At the GGA-PBE level, cubic spinel germanium nitride shows a lattice constant a of 8.312 Å. Experiment gives Ge3N4 (Fd-3m) a = 8.213 Å (γ, spinel).
According to MACE-MPA-0 (machine-learned potential), a nanosheet of ordered AlTe$_{0.5}$Se$_{0.5}$ has a mean in-plane Young's modulus of the sheet of 47.71 N/m.
According to GGA-PBE, rock-salt LaSb (space group Fm-3m) has a density of states within about 0.2 eV of the Fermi level of 0.145 states/eV per atom.
At the GGA-PBE level, Sb substituting for Ge (site 3 of 5) in SiGe5N8 (space group Pm) (1 in 10) shows a calculated widest gap near the Fermi level of 1.609 eV and a calculated gap between filled and empty levels of 0.000 eV.
At the PET-OMat-S (machine-learned potential) level, the (110) surface of FeNi3B2 (space group Fmm2) (5.4 Å film) (remark: not the ground state) shows a surface energy of 2.36 J/m2.
At the GGA-PBEsol level, an AuSn$_2$(001) slab (space group I4/mmm) (6.5 Å film) shows a surface energy of 0.36 J/m2.
According to LDA, neutral N$_{\mathrm{i}}$ in Al (aluminum) (27-atom cell, from the pure elements) has a formation energy of -1.48 eV.
According to LDA, the (110) facet of tiemannite (mercury selenide) (10.9 Å film) has an electron affinity of 5.23 eV.
According to GGA-PBEsol, ZrSi3O8 (space group P2/m) (remark: doubtful) has a calculated band gap of 1.26 eV.
According to GGA-PBEsol, ordered Ge$_{0.125}$Si$_{0.875}$ (space group Pm) has a calculated widest gap near the Fermi level of 0.231 eV and a calculated gap between filled and empty levels of 0.231 eV.
According to GGA-PBEsol, a Te$_2$GeO$_6$(010) slab (space group P2$_1$/c) (6.9 Å film) has a surface energy of 0.49 J/m2.
According to SevenNet-l3i5 (machine-learned potential), cubic perovskite lanthanum titanium trioxide has a volume of 12.4 Å³/atom. Experimentally, it has a volume of 12.05 Å³/atom (diffraction).
At the SevenNet-0 (machine-learned potential) level, a CoIr$_2$(001) slab (space group C2/c) (8.6 Å film) shows a surface energy of 2.19 J/m2.
According to GGA-PBE, ordered Ga$_{0.5}$Al$_{1.5}$O$_3$ (space group R3) has a calculated widest gap near the Fermi level of 4.807 eV and a calculated gap between filled and empty levels of 4.807 eV. Measurements on Ga0.5Al1.5O3 (alloy, R-3c) find a band gap of 7.88 eV (film, XPS energy-loss onset).
At the r2SCAN+D3(BJ) level, GeSeS (space group I2$_1$2$_1$2$_1$) (remark: doubtful: it includes the strain energy of another functional's geometry) shows an energy of mixing from GeSe2 and GeS2 in the I-42d structure of 4.501 meV/atom.
At the PBE+D3(BJ) level, a Ga$_3$As$_2$Sb(100) slab (space group I-4m2) (10.3 Å film) (remark: doubtful: it includes the strain energy of another functional's geometry) shows a surface energy of 0.75 J/m2.
At the GGA-PBEsol level, a slab cut parallel to the (10-10) plane of PtCuSn$_2$ (about 11 Å thick, with Si for the outermost Sn) shows a calculated band gap of 0.00 eV.
According to HSE, ordered In$_{0.25}$Ga$_{0.75}$Se (space group P3m1) has a calculated widest gap near the Fermi level of 1.445 eV and a calculated gap between filled and empty levels of 1.445 eV.
At the GGA-PBEsol level, N$_{\mathrm{C}}$ in a sheet of YCI (12.5% N) (remark: doubtful) shows a work function of 4.47 eV.
According to LDA, an ordered W$_{0.5}$Mo$_{0.5}$N(100) slab (space group Imm2) (4.3 Å film) (remark: doubtful: it includes the strain energy of another functional's geometry) has a surface energy of 2.70 J/m2.
According to rVV10, SnGeTe$_3$ (space group P2$_1$/c) has a density of 5.502 g/cm³, a mean distance to the nearest neighbour of 2.737 Å, a lattice constant a of 7.996 Å, a lattice constant b of 11.13 Å, a lattice constant c of 8.068 Å and a β of the conventional cell of 105.2 °.
According to GGA-PBEsol, CuBiOTe (space group P4/nmm) has a density of states within about 0.4 eV of the Fermi level of 0.129 states/eV per atom.
According to GGA-PBEsol, CoNiSi$_4$ (space group R-3m) has a density of states within about 0.2 eV of the Fermi level of 0.177 states/eV per atom.
According to LDA, O3-type sodium cobalt oxide has a calculated band gap of 0.83 eV.